Calculated properties

B31 NiSi, +1% biaxial strain in the (001) plane / DFT (PBE) / unit-cell parameter a: 5.250 Å / unit cell dimension b: 3.371 Å / c lattice constant: 5.588 Å / mass density: 5.828 g/cm³ / average nearest-neighbor distance: 2.296 Å / shortest bond length from Si to its first coordination sphere: 2.296 Å; vs experiment: NiSi (Pnma): a = 5.15, b = 3.35, c = 5.6 Å (powder, X-ray diffraction, on the paper's own axes); unstrained NiSi (Pnma): density = 5.927 g/cm³ (X-ray)
NiPSe3 [R3] / r2SCAN+rVV10 / unit-cell parameter a: 6.139 Å / c lattice constant: 19.69 Å / mass density: 5.063 g/cm³ / average nearest-neighbor distance: 2.269 Å / shortest bond length from Ni to its first coordination sphere: 2.553 Å / distance from nickel to the furthest atom in its first coordination sphere: 2.555 Å
strontium vanadium tin sulfide Sr<sub>2</sub>VSnS<sub>6</sub> [No. 164], at 1.5 GPa / DFT (PBEsol) / unit-cell parameter a: 6.507 Å / c lattice constant: 5.795 Å / mass density: 4.199 g/cm³ / average nearest-neighbor distance: 2.582 Å / shortest bond length from Sr to its first coordination sphere: 3.255 Å / distance from strontium to the furthest atom in its first coordination sphere: 3.326 Å
Pt2Ni2GeSi3 [Pm] / DFT (PBEsol) / unit-cell parameter a: 5.384 Å / unit cell dimension b: 3.475 Å / c lattice constant: 5.847 Å / mass density: 10.09 g/cm³ / average nearest-neighbor distance: 2.327 Å / conventional-cell β: 90.33 deg
ordered Sn<sub>0.25</sub>Ge<sub>0.625</sub>Si<sub>0.125</sub> [No. 121], -2% biaxial strain in the (001) plane / DFT (PBEsol) / unit-cell parameter a: 5.734 Å / c lattice constant: 11.98 Å / mass density: 5.302 g/cm³ / average nearest-neighbor distance: 2.471 Å / shortest bond length from Si to its first coordination sphere: 2.419 Å / distance from silicon to the furthest atom in its first coordination sphere: 2.420 Å
lithium magnesium manganese oxide LiMg<sub>2</sub>Mn<sub>3</sub>O<sub>8</sub> [No. 160], at 5 GPa / DFT (PBEsol) / unit-cell parameter a: 5.674 Å / c lattice constant: 14.34 Å / mass density: 4.341 g/cm³ / average nearest-neighbor distance: 1.906 Å / shortest bond length from Mn to its first coordination sphere: 1.882 Å / distance from manganese to the furthest atom in its first coordination sphere: 1.949 Å
Hf<sub>3</sub>Zr<sub>2</sub>C<sub>2</sub>N<sub>3</sub> [No. 8], +3% biaxial strain in the (100) plane / DFT (PBE) / unit-cell parameter a: 10.73 Å / unit cell dimension b: 3.355 Å / c lattice constant: 8.230 Å / mass density: 10.20 g/cm³ / average nearest-neighbor distance: 2.291 Å / shortest bond length from Zr to its first coordination sphere: 2.327 Å
Ba2SrZr2SnO9 [P3m1], +1% biaxial strain in the (0001) plane / DFT (PBE) / unit-cell parameter a: 5.996 Å / c lattice constant: 7.212 Å / mass density: 5.971 g/cm³ / average nearest-neighbor distance: 2.269 Å / shortest bond length from Sr to its first coordination sphere: 2.905 Å / distance from strontium to the furthest atom in its first coordination sphere: 2.998 Å
rhenium boride Re<sub>3</sub>B [No. 63] / DFT (PBEsol) / unit-cell parameter a: 2.882 Å / unit cell dimension b: 9.338 Å / c lattice constant: 7.278 Å / mass density: 19.31 g/cm³ / average nearest-neighbor distance: 2.223 Å / shortest bond length from B to its first coordination sphere: 2.209 Å; vs experiment: a = 2.89, b = 9.313, c = 7.258 Å (diffraction, on the paper's own axes), density = 19.66 g/cm³ (X-ray density)
PbSi<sub>3</sub>C<sub>2</sub>Ge<sub>2</sub> [No. 156] / DFT (PBE) / unit-cell parameter a: 3.208 Å / c lattice constant: 14.90 Å / mass density: 5.760 g/cm³ / average nearest-neighbor distance: 2.206 Å
cobalt zinc oxide CoZn<sub>5</sub>O<sub>6</sub> [No. 8] / DFT (PBE) (remark: not the ground state) / unit-cell parameter a: 12.01 Å / unit cell dimension b: 3.272 Å / c lattice constant: 7.762 Å / mass density: 5.428 g/cm³ / average nearest-neighbor distance: 1.993 Å / conventional-cell β: 104.9 deg
BiSbSeTe<sub>2</sub> [No. 8] / DFT (PBEsol) / unit-cell parameter a: 20.08 Å / unit cell dimension b: 4.236 Å / c lattice constant: 7.314 Å / mass density: 7.148 g/cm³ / average nearest-neighbor distance: 2.963 Å / conventional-cell β: 96.78 deg
TiSi<sub>2</sub>O<sub>6</sub> [No. 21], -1% biaxial strain in the (001) plane / DFT (PBE) / unit-cell parameter a: 5.127 Å / unit cell dimension b: 9.398 Å / c lattice constant: 5.928 Å / mass density: 2.326 g/cm³ / average nearest-neighbor distance: 1.648 Å / shortest bond length from Ti to its first coordination sphere: 1.812 Å
Fe<sub>3</sub>Co<sub>2</sub>Ni intermetallic [No. 123], -3% biaxial strain in the (001) plane / DFT (PBE) / unit-cell parameter a: 2.780 Å / c lattice constant: 8.919 Å / mass density: 8.291 g/cm³ / average nearest-neighbor distance: 2.457 Å / shortest bond length from Co to its first coordination sphere: 2.445 Å / distance from cobalt to the furthest atom in its first coordination sphere: 3.005 Å
TiVMoN3 [P3m1] / DFT (PBE) / unit-cell parameter a: 2.950 Å / c lattice constant: 7.547 Å / mass density: 6.911 g/cm³ / average nearest-neighbor distance: 2.093 Å
iron cobalt boride FeCoB<sub>2</sub> [No. 26], -3.6% biaxial strain in the (001) plane / DFT (PBEsol) / unit-cell parameter a: 2.897 Å / unit cell dimension b: 3.769 Å / c lattice constant: 5.423 Å / mass density: 7.651 g/cm³ / average nearest-neighbor distance: 1.899 Å / shortest bond length from Fe to its first coordination sphere: 2.017 Å